Computed values

At the DFT-PBEsol level, the (110) surface of rock-salt NbC [Fm-3m] (12.6 Å film) shows a calculated energy band gap of 0.00 eV. In experiments on bulk NbC (Fm-3m), the band gap is 0 eV (a metal, no gap). According to HSE06@PBE, the GeTe4Zr(110) surface [Cmc21, orthorhombic] (3.8 Å film) has a calculated energy band gap of 1.82 eV. As measured, bulk GeTe4Zr (Cmc21) has a band gap of 0.5 eV (photoresponse onset). At the DFT-PBEsol level, the In(0001) surface [R-3m, rhombohedral] (14.2 Å film) shows a calculated energy band gap of 0.00 eV. As measured, bulk In (I4/mmm) has a band gap of 0 eV (a metal, no gap). According to DFT-PBEsol, AlNi [C2/m, monoclinic] has a calculated energy band gap of 0.00 eV. In the lab, AlNi (CsCl structure, Pm-3m) shows a band gap of 0 eV (metallic, no gap).